hexagonal perovskite Ba5Nb4O15: theory against experiment

Volume: calculated: PBE+D3 14.35 Å³/atom; r²SCAN+rVV10 14.22 Å³/atom; DFT (PBEsol) 14.07 Å³/atom; vdW-DF3-opt2 14.27 Å³/atom; SCAN 14.34 Å³/atom; DFT (r2SCAN) 14.4 Å³/atom; r²SCAN+D4 14.3 Å³/atom; HSE06+D3 13.86 Å³/atom; DFT (PBE) 14.69 Å³/atom; DFT (LDA) 13.67 Å³/atom; HSEsol 13.9 Å³/atom; AM05 14.19 Å³/atom; PBE0 14.3 Å³/atom; hybrid DFT (HSE06) 14.3 Å³/atom | lab: 14.28 Å³/atom (298 K, diffraction)
Static dielectric constant: calculated: hybrid DFT (HSE06) 104; PBE+D3 77.8; r²SCAN+D3 58.9; r²SCANh 71.1; r²SCAN0 64.8; HSEsol 56.8; HSE06+D3 50.9; DFT (LDA) 47.9; DFT (PBEsol) 64.1; PBE0 101; DFT (r2SCAN) 73.1; DFT (PBE) 187; r²SCAN+D4 64.7; revPBE+D3 83 | lab: 39 (ceramic, at microwave frequency)
Direct gap: calculated: PBE0 5.02 eV; G₀W₀@PBE, on the r²SCAN structure 4.43 eV; DFT (r2SCAN) 3.23 eV; r²SCAN+D3(BJ) 3.24 eV; revTPSS 2.83 eV; TASK, on the r²SCAN structure 3.72 eV; optB88-vdW 2.78 eV; DFT (LDA) 2.78 eV; DFT (PBEsol) 2.79 eV; GW (G₀W₀@r²SCAN) 4.50 eV; vdW-DF3-opt2 2.77 eV; RPBE 2.77 eV; hybrid DFT (HSE06) 4.17 eV; vdW-DF2 2.67 eV | lab: 3.9 eV (smallest direct gap, powder, diffuse reflectance)